{"formula": "MgZnB2O5", "sg": "P-1", "case": "(10-1) surface", "xc": "DFT-r2SCAN", "γ_surf [J/m^2]": 0.69}
{"formula": "(061)-oriented Mn3Al2B2 surface", "sg": "Cmmm", "xc": "DFT-r2SCAN", "γ_surf [J/m^2]": 1.70}
{"formula": "Ag2Ga2Se3S", "sg": "C2", "xc": "r2SCAN+rVV10", "volumetric mass density [g/cm^3]": 5.55, "energy above the lowest-energy combination of other phases [meV per atom]": 1, "E_coh per atom [eV per atom]": 3.49}
{"formula": "lithium magnesium germanate", "sg": "Pmn21", "xc": "DFT-HSE06", "calculated electronic band gap [eV]": 5.87, "measured": "band gap 5.47 eV (orthorhombic Pmn2_1, powder, 300 K, diffuse reflectance spectroscopy)"}
{"formula": "Pt2Cu", "sg": "P-3m1", "xc": "DFT-r2SCAN", "V/N [Å³/atom]": 14.2}
{"formula": "SnMoO4", "sg": "I41md", "xc": "DFT-r2SCAN", "maximum magnetic moment on an individual atom [μ_B]": 1.13, "saturation magnetization [T]": 0.33, "absolute DOS spin polarization at E_F [%]": 100, "FM stabilisation energy against the most favourable competing order [meV per magnetic atom]": 17}
{"formula": "eta-Ta2N3", "case": "isolated F solute atom", "xc": "DFT-PBEsol", "E_sol(F_N) [eV]": -2.85, "enthalpy of solution of F substituting for N at the solubility limit [eV]": 0.58, "change in supercell volume on replacing one nitrogen atom with fluorine [Å³]": 3.1}
{"formula": "In2AlN3", "sg": "Cmc21", "case": "N vacancy (V_N)", "xc": "the study of a defect (r2SCAN, against HSE06's band edges)", "defect formation energy E_f (E_F at midgap, most favorable chemical potentials) [eV]": 1.05}